Computed values

Within EAM (force field), CoCuAuNi2 in P4mm (+0.8% biaxial strain in the (001) plane) is found to have a volume of 12.6 Å^3/atom. Within rev-vdW-DF2, beta-krypton(II) fluoride (at 3 GPa) is found to have a volume of 17.6 Å^3/atom. VW3S7Te in P3m1 was studied in optB86b-vdW, where its volume equals 18.6 Å^3/atom. titanium disilicide in P6_422 was studied in PET-OMat-S (machine-learned potential), where its volume equals 14.2 Å^3/atom. In experiments on TiSi2 (Fddd), the volume is 14.14 Å³/atom (diffraction). Na4IrS4 in C2/m was studied in DFT (PBEsol) (remark: not the ground state), where its volume equals 21.6 Å^3/atom. Within DFT (PBEsol), HfRh in P4/mmm is found to have a volume of 16.8 Å^3/atom. As measured, HfRh (Pm-3m) has a volume of 16.80 Å³/atom (diffraction). Within DFT (PBEsol), HfTi5Sn4 in P4/m is found to have a volume of 19.3 Å^3/atom. Within DFT (PBEsol), CaGa4O7 in C2/c (+1% uniaxial strain along [010]) is found to have a volume of 13.6 Å^3/atom. Experiment gives unstrained CaGa4O7 (C2/c) a volume of 13.36 Å³/atom (diffraction). ordered Mg0.5Zn0.5Se in Pmc2_1 was studied in DFT (PBEsol), where its volume equals 24.2 Å^3/atom. Within DFT-LDA, B2 TiPd in Pm-3m (at 7.5 GPa) is found to have a volume of 14.4 Å^3/atom. Measurements on TiPd (Pm-3m) at ambient pressure find a volume of 16.08 Å³/atom (diffraction). CuAlF4 in P-43m (at 4 GPa) was studied in SevenNet-l3i5 (machine-learned potential), where its volume equals 13.4 Å^3/atom. Within DFT (PBEsol), Li2HgSiSTe3 in Cm is found to have a volume of 27.0 Å^3/atom. Within PET-OMAD-S (machine-learned potential), LaCuPb in P6_3mc (-0.75% biaxial strain in the (10-10) plane) is found to have a volume of 24.2 Å^3/atom. TlCaF3 in Pm-3m was studied in HSE06 hybrid DFT (remark: doubtful: two programs disagree under PBEsol), where its volume equals 18.1 Å^3/atom. C9H3Cl2NO2S in C2/c (at 3 GPa) was studied in r²SCAN+D4, where its volume equals 11.2 Å^3/atom. In the lab, C9H3Cl2NO2S (C2/c) at ambient pressure shows a volume of 13.11 Å³/atom (120 K, diffraction). Al2B2PAs3 in Cm was studied in DFT (PBEsol), where its volume equals 17.4 Å^3/atom. Within MACE-MPA-0 (machine-learned potential), LaCoGaSi in Cmcm is found to have a volume of 19.2 Å^3/atom. Within r²SCAN+D3(BJ), C3H6N2S in P2_1/c (at 0.5 GPa) is found to have a volume of 8.9 Å^3/atom. In experiments on C3H6N2S (P21/c) at ambient pressure, the volume is 9.55 Å³/atom (120 K, diffraction). double perovskite LiLa2RuO6 (+2% uniaxial strain along [100]) was studied in DFT (PBEsol), where its volume equals 12.1 Å^3/atom. When unstrained LiLa2RuO6 (P21/c) is measured, the volume is 12.20 Å³/atom (diffraction). Lu2AsO2 in I4/mmm was studied in HSEsol, where its volume equals 16.8 Å^3/atom. RuNiPtIn in F-43m was studied in r2SCAN meta-GGA (remark: doubtful), where its volume equals 15.1 Å^3/atom. Zr2TaNi4Si4 in Imm2 was studied in MACE-MPA-0 (machine-learned potential), where its volume equals 13.9 Å^3/atom. CdHg4S2Se3 in Imm2 was studied in r2SCAN meta-GGA, where its volume equals 28.1 Å^3/atom. Within PET-OMat-S (machine-learned potential), Co10CuPd in Cm is found to have a volume of 11.3 Å^3/atom.